L21 Co2FeGe by DFT (PBEsol) -> volume per atom 11.3 Å³/atom
Br3 Ca3 Sb1 in Pm-3m by r2SCAN meta-GGA -> volume per atom 32.6 Å³/atom
TaNi3Al2 in P4/mmm by r2SCAN meta-GGA -> volume per atom 12.5 Å³/atom
B2 N1 P1 in R3m by PET-MAD-S 1.6 (machine-learned potential) -> volume per atom 8.8 Å³/atom
Fe4 P4 Ta3 V1 in Pm by r2SCAN meta-GGA -> volume per atom 12.2 Å³/atom
V3 W1 in Immm by r2SCAN meta-GGA -> volume per atom 14.0 Å³/atom
C1 Ge8 Sn1 in Cm by HSE06 hybrid DFT -> volume per atom 21.4 Å³/atom
P1 S4 Sc5 in Immm by r2SCAN meta-GGA -> volume per atom 17.9 Å³/atom
Br3 Cl1 I2 Rb2 W1 in Fmm2 by mBEEF -> volume per atom 36.6 Å³/atom
Mo1 S4 V1 in Cm by r2SCAN+D3(BJ) -> volume per atom 17.3 Å³/atom
Ge3 Ni2 Ta1 in P4/mmm by DFT (PBEsol) -> volume per atom 13.8 Å³/atom
Ag1 Al1 La4 in P4/mmm by r2SCAN meta-GGA -> volume per atom 30.3 Å³/atom
Ru5 V4 Zr1 in P4/mmm by DFT (PBEsol) -> volume per atom 13.9 Å³/atom
Hf5 In1 Ru4 in P4/mmm by DFT (PBEsol) -> volume per atom 17.5 Å³/atom
La1 O3 Y1 in P6/mmm by r2SCAN meta-GGA -> volume per atom 20.6 Å³/atom
Zn4CuAg3 in R-3m by DFT-LDA -> volume per atom 14.3 Å³/atom
wolframite-type MgWO4 by r2SCAN meta-GGA -> volume per atom 10.9 Å³/atom; vs measured: volume = 10.98 Å³/atom (diffraction)
Ni1 Ta1 in P4/nmm by r2SCAN+rVV10 -> volume per atom 14.1 Å³/atom
Ba4Ir2CuAu in Pm by DFT (PBEsol) -> volume per atom 35.2 Å³/atom
Se1 Ti1 in Pnma by DFT (PBEsol) -> volume per atom 16.8 Å³/atom; vs measured: volume = 17.56 Å³/atom (diffraction)
Nb12 Ta2 Ti1 in I4/m by r2SCAN meta-GGA -> volume per atom 17.9 Å³/atom
O2 Sn1 in P6322 by SevenNet-0 (machine-learned potential) -> volume per atom 24.6 Å³/atom; vs measured: O2 Sn1 (P42/mnm): volume = 11.92 Å³/atom (diffraction)
Hg1 S2 Zn1 in Pna21 by SevenNet-0+D3(BJ) (machine-learned potential) -> volume per atom 22.6 Å³/atom
Au1 In1 Sb2 in P3m1 by r2SCAN meta-GGA -> volume per atom 31.7 Å³/atom